Calculated properties

## TaNb3As2P2 (space group Pmm2)
rSCAN results
remark: doubtful: it includes the strain energy of another functional's geometry
E_form: -0.89 eV/atom

## CuInO2 (space group P3m1)
DFT (PBE) results
N(E) within ~0.4 eV of EF: 0.377 states/eV per atom

## BiSbTe3, 2D form, double layer, interlayer rotation 180°, Te over a subsurface Te site
PBEsol+D3(BJ) results
calculated minimum direct energy gap: 0.590 eV

## WSTe (space group P6_3mc)
rev-vdW-DF2 results
atomic volume: 21.7 Å^3/atom

## Fe4CoNiPt2 (space group Pmmm), 1 + 1 superlattice
SevenNet-l3i5 (machine-learned potential) results
Hill shear modulus: 68.48 GPa
modulus of elasticity (Hill average): 182.9 GPa

## MoS2, 2D form, 180°-twisted bilayer, S-on-S stacking
HSE03 results
calculated minimum direct energy gap: 2.220 eV

## Pb2CSn (space group P6_3mc)
DFT-LDA results
N(E) within ~0.4 eV of EF: 0.516 states/eV per atom

## GaBiSb2Se6 (space group P1), 1/1 superlattice
DFT (PBE) results
E_form: -0.30 eV/atom

## SnS2, 2D form, parallel-stacked bilayer, S on top of S
r2SCAN+D3(BJ) results
EA: 5.19 eV

## YLuO3 (space group P-3m1), 4/4 superlattice
DFT (PBE) results
atomic volume: 13.2 Å^3/atom

## TiMoS4 (space group P-6m2)
optB88-vdW results
calculated bandgap energy: 0.00 eV

## YInCl2, 2D form, bilayer, one layer rotated by 180°, Cl directly above Y
PBE+D3(BJ) results
remark: doubtful
work function φ: 4.58 eV

## ScSbTe3, 2D form, double layer, interlayer rotation 180°, Te over a subsurface Te site
r2SCAN+D3(BJ) results
cell parameter a: 4.205 Å
mean nearest-neighbour (NN) spacing: 2.933 Å
geometric thickness (center to center of the outermost atoms): 17.52 Å
centre-to-centre interlayer spacing: 10.43 Å

## face-centered cubic Pd
DFT-LDA results
atomic volume: 14.2 Å^3/atom
experiment: volume 14.71 Å³/atom (diffraction)

## Hf5Ti5Nb2 (space group Pm), 1 + 1 superlattice
DFT (PBE) results
mass density: 9.303 g/cm³
mean nearest-neighbour (NN) spacing: 2.884 Å
cell parameter a: 6.737 Å
unit-cell edge length b: 3.442 Å
unit-cell parameter c: 10.50 Å
conventional unit cell angle β: 105.0 degrees

## NaAgCl2 (space group P4/mmm), 3/3 superlattice
PET-MAD-S 1.6+D3(BJ) (machine-learned potential) results
atomic volume: 21.2 Å^3/atom

## TiVGe2 (space group Immm)
revTPSS results
N(E) within ~0.4 eV of EF: 0.621 states/eV per atom

## La6LuSc (space group Pmm2), 1 + 1 superlattice
MACE-MPA-0 (machine-learned potential) results
atomic volume: 34.5 Å^3/atom

## 2H-CuScO2 (space group P6_3/mmc)
LDA+U results
remark: doubtful
hole eff. mass (directional harmonic avg.): 3.908 m0

## SnTiSe4 (space group I-4)
DFT (PBE) results
hole eff. mass (directional harmonic avg.): 0.717 m0

## HfZrTi2N2 (space group Pm), 1/1 superlattice
revPBE results
N(E) within ~0.4 eV of EF: 0.517 states/eV per atom

## InAlPBi (space group P3m1)
MACE-MPA-0 (machine-learned potential) results
single-crystal elastic constant C11: 45.83 GPa
single-crystal elastic constant C12: 40.38 GPa
single-crystal elastic constant C13: 47.31 GPa
single-crystal elastic constant C33: 75.21 GPa
single-crystal elastic constant C44: 6.66 GPa
highest Γ-point phonon frequency of the simulation cell: 346.8 cm-1

## In2GaP2As (space group Imm2)
MS2 results
E_form: -0.28 eV/atom

## FePt2Ni (space group Pmmm)
DFT-LDA results
N(E) within ~0.4 eV of EF: 1.210 states/eV per atom
spin polarisation near the Fermi level: -8.60 %
largest atomic spin magnetic moment: 2.781 μB

## HfZrSnSiO8 (space group Pmm2), 2/2 superlattice
DFT (PBE) results
E_form: -2.72 eV/atom

## TaNbCS (space group Imm2)
AM05 results
N(E) within ~0.4 eV of EF: 0.208 states/eV per atom

## MgScAu6 (space group P-3m1), 2/2 superlattice
rev-vdW-DF2 results
remark: doubtful: it includes the strain energy of another functional's geometry
E_form: -0.50 eV/atom

## Ti2FeNiSn2 (space group P-4m2), 1 + 1 superlattice
PET-OMat-S (machine-learned potential) results
E_form: -0.32 eV/atom

## GaSe, sheet, two layers, turned 180°, Se over a hollow
r2SCAN+D3(BJ) results
EA: 3.66 eV

## Ga2AlInN2As2 (space group P3m1), 1/1 superlattice
WC results
N(E) within ~0.4 eV of EF: 0.216 states/eV per atom

## LaLuGeI2, 2D form, bilayer, one layer rotated by 180°, I directly above Lu
hybrid DFT (HSE06) results
remark: doubtful: the run may have ended in a false, metastable or unconverged electronic or spin state
ionization potential (IP): 4.35 eV

## 4H-Ag (space group P63/mmc)
EAM (force field) results
atomic volume: 17.2 Å^3/atom
experiment: volume 18.04 Å³/atom (diffraction)